## ordered Sn₀.₅Si₀.₅C (Pmm2)
DFT-PBEsol results
average volume per atom: 14.6 Å³ per atom

## TiVGe₂ (Pmm2), -3% (100) biaxial strain
DFT-r2SCAN results
average volume per atom: 15.1 Å³ per atom

## Fe8Pt (I4/mmm), no spin
DFT-r2SCAN results
average volume per atom: 10.6 Å³ per atom

## C₄H₈N₁₂O₆ (P2₁/c)
MACE-MPA-0+D3(BJ) (machine-learned potential) results
remark: doubtful: it relaxed to a cell whose proportions differ from the given one's by over 8%
average volume per atom: 10.6 Å³ per atom
expt.: volume = 10.07 Å³/atom (293 K, diffraction)

## NaLi₂AcBi₂ (P3̄m1)
DFT-r2SCAN results
average volume per atom: 27.3 Å³ per atom

## Al₄As₃N (Pm3̄m)
MS-B86bl results
average volume per atom: 16.2 Å³ per atom

## Na₄Ga₃Ge (Pmm2)
SevenNet-0 (machine-learned potential) results
average volume per atom: 27.4 Å³ per atom

## KTmS₂ (R3̄m)
PET-OMat-S (machine-learned potential) results
average volume per atom: 25.5 Å³ per atom
expt.: volume = 24.92 Å³/atom (293 K, diffraction)

## In₇N₂PAs₄ (Imm2), pressurized to 1.5 GPa
DFT-PBEsol results
average volume per atom: 23.1 Å³ per atom

## Ca₄TiSiO₈ (Cmmm)
DFT-r2SCAN results
average volume per atom: 11.5 Å³ per atom

## CaOsCoC2 (I-4m2)
DFT-HSE06 results
average volume per atom: 13.0 Å³ per atom

## Pb₂GeMgTe₄ (Cmmm)
DFT-r2SCAN results
average volume per atom: 31.2 Å³ per atom